DFT results

Mg₄Ta₂O₉ [P321] by SevenNet-l3i5 (machine-learned potential) => shear modulus (Hill average) 44.80 GPa, Young's modulus (Hill average) 115.6 GPa, energy relative to the P-3c1 order with 50% unlike pairs 120.6 meV/atom, Poisson's ratio (Hill average) 0.290, longitudinal speed of sound in a polycrystal 5.110 km/s, transverse speed of sound in a polycrystal 2.779 km/s
L12 TiPd₃, biaxial ε∥ = +2.4%, (111) plane by MEAM (force field) => energy relative to the unstrained cell 13.71 meV/atom, mean in-plane stress, positive in tension 5.759 GPa
ZrTi3Bi2P2 [P3m1] by HSE12s => calculated band gap 0.00 eV
Cd3Zn2Te5 [Cm], -1.6% biaxial strain in the (100) plane by GGA-PBEsol => calculated band gap 0.83 eV [lab value: Zn0.40Cd0.60Te (alloy, F-43m): band gap 1.84 eV (film, 4.5 K, exciton photoluminescence plus binding energy)]
Ta₄Nb₂C₃ [P3m1] by r²SCAN => bulk modulus 260 GPa
tetragonal perovskite SnTiO₃ by GGA-PBEsol => bulk modulus 77 GPa [lab value: SnTiO3 (R-3): bulk modulus 23 GPa (synchrotron powder diffraction in a diamond anvil cell to 19 GPa)]
VSnO4 [I41md], spins up-down-up-down by GGA-PBEsol => net magnetic moment 0.00 μB per atom
CoPd2PtTe6 [R-3] by r²SCAN => lattice constant a 6.947 Å, lattice constant c 16.69 Å, density 8.803 g/cm³, mean distance to the nearest neighbour 2.619 Å, shortest distance from Co to its first shell of neighbours 2.572 Å, longest distance from Co to its first shell of neighbours 2.572 Å
NbMoS4 [R3m] by HISS => calculated band gap 0.00 eV
Hg2CuTi-type Mn₂CoGe, ε_[110] = +3.6%, uniaxial by GGA-PBEsol (remark: doubtful) => net magnetic moment 0.75 μB per atom [lab value: unstrained Mn2CoGe (F-43m): saturation moment per atom 0.7475 μB (polycrystal, 5 K, SQUID)]
Mn₃Cr₅Fe₃Si₅ [R3m], biaxial ε∥ = +3%, (0001) plane by GGA-PBEsol (remark: doubtful) => spin polarisation near the Fermi level -44.67 %, largest spin moment on one atom 2.286 μB, energy relative to the unstrained cell 23.08 meV/atom, mean in-plane stress, positive in tension 10.87 GPa
PbHg2S2Se [C2] by r2SCAN+rVV10 => volume 26.0 Å³ per atom
Zr₂Pd₂InP [I4̄2d], biaxial ε∥ = +0.75%, (100) plane by HSE => calculated smallest direct gap 0.679 eV, median energy of the optical transitions 2.815 eV
LuSF [R3̄m], under +3.38% shear between [0001] and [112̄0] by TASK => hole mass (harmonic mean over directions) 0.627 m_e
NbAu₂ [P6/mmm], biaxial ε∥ = +2%, (0001) plane by PET-OMAD-S (machine-learned potential) => volume 17.3 Å³ per atom [lab value: unstrained NbAu2 (P6/mmm): volume 16.69 Å³/atom (diffraction)]
CaCoS2O8 [C2/m], -0.5% uniaxial strain along [100] by HSE => lattice constant a 8.045 Å, lattice constant b 5.232 Å, lattice constant c 7.127 Å, density 3.226 g/cm³, mean distance to the nearest neighbour 1.581 Å, shortest distance from O to its first shell of neighbours 1.446 Å